First-principles data

In experiments on SrTiO3 (Pm-3m), the smallest direct gap is 3.77 eV (cubic perovskite, single crystal, 300 K, spectroscopic ellipsometry). At the PBE0 level, cubic SrTiO3 in Pm-3m shows a computed smallest valence-to-conduction band gap at the same k-point of 4.356 eV.
As measured, In0.5Al0.5P (zincblende random alloy, F-43m) has a smallest direct gap of 2.6 eV (film, low-temperature optical absorption). At the PBEsol+D3(BJ) level, InAlP2 in P3m1 shows a computed smallest valence-to-conduction band gap at the same k-point of 1.660 eV.
According to LDA, PbSi5N8 in No. 166 (+4.5% biaxial strain parallel to (0001)) has a computed smallest valence-to-conduction band gap at the same k-point of 0.724 eV.
In the lab, unstrained TiO2 (rutile, P42/mnm) shows a smallest direct gap of 3.2 eV. According to MS2, rutile titanium dioxide (+2% [100] uniaxial strain) has a computed smallest valence-to-conduction band gap at the same k-point of 2.331 eV.
Experiment gives MnTiO3 (R3c) at ambient pressure an ordered moment of 3.9 μB (for Mn, at 2 K, by neutron diffraction). According to HSEsol, MnTiO3 in R3c (at 8 GPa) has a computed smallest valence-to-conduction band gap at the same k-point of 2.939 eV and a maximum atom-resolved spin moment of 4.485 Bohr magnetons.
At the r2SCAN+D3(BJ)-ATM level, a 2D form of TiSTe (with the lattice vectors of HfSTe) shows a computed smallest valence-to-conduction band gap at the same k-point of 0.368 eV.
At the HSE06@PBE level, AlGaAsP in Pmm2 (-1.2% biaxial strain in the (010) plane) shows a computed smallest valence-to-conduction band gap at the same k-point of 1.984 eV.
At the LDA level, NaScO2 in No. 141 shows a computed smallest valence-to-conduction band gap at the same k-point of 3.423 eV.
Measurements on BN (hexagonal (h-BN), P63/mmc) find a smallest direct gap of 6.45 eV (film, doped, 300 K, photocurrent excitation spectroscopy). At the PBEsol level, w-boron nitride in No. 186 (-3% strain along [11-20], no Poisson relaxation) shows a computed smallest valence-to-conduction band gap at the same k-point of 8.021 eV.
According to r²SCAN, KLaTi2O6 in No. 121 has a computed smallest valence-to-conduction band gap at the same k-point of 2.507 eV.
At the HSE06@PBE level, Al6Se5S in No. 8 shows a computed smallest valence-to-conduction band gap at the same k-point of 2.259 eV.
At the HSE06@PBE level, YBiSbO4Br in No. 139 (+1.5% equibiaxial strain in (001), other strain components zero) shows a computed smallest valence-to-conduction band gap at the same k-point of 2.513 eV.
Experiment gives unstrained MnPS3 (monoclinic, C2/m) a band gap of 3.0 eV. According to rev-vdW-DF2, manganese phosphorus trisulfide in No. 12 (+0.75% [010] uniaxial strain) has a computed smallest valence-to-conduction band gap at the same k-point of 1.070 eV.
In experiments on SiO2 (P42/mnm), the optical gap is 8.75 eV (single crystal, 290 K, optical absorption threshold). According to PBE0, α-cristobalite silica in No. 92 has a computed smallest valence-to-conduction band gap at the same k-point of 8.118 eV.
According to PBE+D3, CaMgPI in No. 160 has a computed smallest valence-to-conduction band gap at the same k-point of 2.390 eV.
When WSSe (alloy, P63/mmc) is measured, the optical gap is 1.77 eV (1 layer, micro-photoluminescence peak). According to HSE06@PBE, WSSe in No. 160 has a computed smallest valence-to-conduction band gap at the same k-point of 2.365 eV.
At the r²SCAN level, 2H-LiNbS2 (-3.6% [11-20] uniaxial strain) shows a computed smallest valence-to-conduction band gap at the same k-point of 1.696 eV.
According to r²SCAN, Y5AlP6 in No. 187 (remark: doubtful: the gap is so narrow that the bands may be crossed or inverted) has a computed smallest valence-to-conduction band gap at the same k-point of 0.848 eV.
According to PBE, HgSeWO6 in No. 113 has a computed smallest valence-to-conduction band gap at the same k-point of 2.291 eV.
At the HSE06 level, ZrSiC2 in No. 156 shows a computed smallest valence-to-conduction band gap at the same k-point of 1.508 eV.
Experimentally, NaI (Fm-3m) at ambient pressure has a band gap of 5.8 eV. At the GW (G0W0 from PBE) level, sodium iodide in No. 225 (3 GPa) shows a computed smallest valence-to-conduction band gap at the same k-point of 5.949 eV.
According to PBE, Cd2HfGeO6 in No. 146 has a computed smallest valence-to-conduction band gap at the same k-point of 2.013 eV.
Measurements on SrTiN2 (P4/nmm) at ambient pressure find a band gap of 1.63 eV (polycrystal, optical absorption edge). At the HSE06 level, SrTiN2 in No. 129 (10 GPa) shows a computed smallest valence-to-conduction band gap at the same k-point of 1.763 eV.
At the HSE06 level, HfTi3O8 in No. 12 (+0.75% [001] uniaxial strain) shows a computed smallest valence-to-conduction band gap at the same k-point of 3.454 eV.